We ran PBEsol on monoclinic Br5 P1 Sr4 [C2/m] and found that its volume per atom is 35 Å³ per atom.
When cubic Ca1 Ni1 O3 [Pm-3m] is calculated with r²SCAN, the volume per atom is 10 Å³ per atom.
We ran PET-OMat-S (machine-learned potential) on cubic Al1 Co2 Ni1 [Fm-3m] (-1.6% uniaxial strain along [111]) and found that its volume per atom is 11 Å³ per atom.
When tetragonal In3 Ru1 [P4_2/mnm] (+0.75% biaxial strain in the (110) plane) is calculated with HSE06, the volume per atom is 23 Å³ per atom.
When monoclinic As5 Hf2 P1 Y4 [Cm] (-1.2% uniaxial strain along [010]) is calculated with MACE-MPA-0 (machine-learned potential), the volume per atom is 22 Å³ per atom.
We ran rVV10 on monoclinic C8H6Te2 [P2_1/c] (at 2 GPa) and found that its volume per atom is 12 Å³ per atom.
We ran PET-OMat-S (machine-learned potential) on monoclinic Cu1 Li8 [C2/m] and found that its volume per atom is 18 Å³ per atom.
When PtCu [Pmmn] is calculated with r²SCAN, the volume per atom is 14 Å³ per atom.
We ran vdW-DF-cx on COTe [R3m] (+1% uniaxial strain along [11-20]) and found that its volume per atom is 28 Å³ per atom.
We ran HSE06 on wolframite-type nickel molybdate [P2/c] (at 20 GPa) and found that its volume per atom is 10 Å³ per atom.
When monoclinic molybdenum diphosphide [C2/m] (+1.2% uniaxial strain along [001]) is calculated with PBEsol, the volume per atom is 14 Å³ per atom.
When hexagonal N4 Nb1 Ru1 Ti2 [P-6m2] is calculated with MS-PBEl, the volume per atom is 10 Å³ per atom.
When orthorhombic ordered Hf0.5Ti0.5Cr2 [Pmma] is calculated with HSE06, the volume per atom is 14 Å³ per atom.
We ran PET-OMAD-S (machine-learned potential) on Sc2Zn3Si [Fmmm] and found that its volume per atom is 16 Å³ per atom.
When rock-salt strontium oxide [Fm-3m] (+2% biaxial strain in the (110) plane) is calculated with HSE06, the volume per atom is 18 Å³ per atom. Experiment gives unstrained SrO (Fm-3m) a volume of 17.18 Å³/atom (diffraction).
When Pt7In3 [C2/m] (at 10 GPa) is calculated with r²SCAN, the volume per atom is 16 Å³ per atom.
We ran r²SCAN on TlSbTe2 [R-3m] and found that its volume per atom is 34 Å³ per atom. Experimentally, it has a volume of 32.93 Å³/atom (diffraction).
When cubic Cu1 Ga1 Pt1 Sc1 [F-43m] is calculated with r²SCAN, the volume per atom is 15 Å³ per atom.
When trigonal La1 Mn1 O6 Sb1 [P312] (at 3 GPa) is calculated with PBEsol+U, the volume per atom is 13 Å³ per atom.
We ran vdW-DF3-opt2 on tetragonal P1 Rh1 Y1 [I4_1md] and found that its volume per atom is 18 Å³ per atom.
When trigonal Be1 Cd3 Mg2 Te6 [P3m1] (-0.5% biaxial strain in the (0001) plane) is calculated with PET-MAD-S 1.6 (machine-learned potential), the volume per atom is 32 Å³ per atom.
We ran PET-OMat-S (machine-learned potential) on μ-Nb6Co7 [R-3m] (+1% uniaxial strain along [0001]) and found that its volume per atom is 14 Å³ per atom.
When orthorhombic Al4 As1 Ga1 Sb4 [Imm2] (at 4 GPa) is calculated with r²SCAN, the volume per atom is 26 Å³ per atom.
We ran PBEsol on monoclinic Co2 Ge3 [C2/c] and found that its volume per atom is 14 Å³ per atom.